Computed values

With LDA (VWN), we obtain for HgO in P3221 (+2.4% uniaxial strain along [0001]) a calculated bandgap energy of 1.46 eV. Experiment gives unstrained HgO (Pnma) a band gap of 2.2 eV (at an unstated temperature).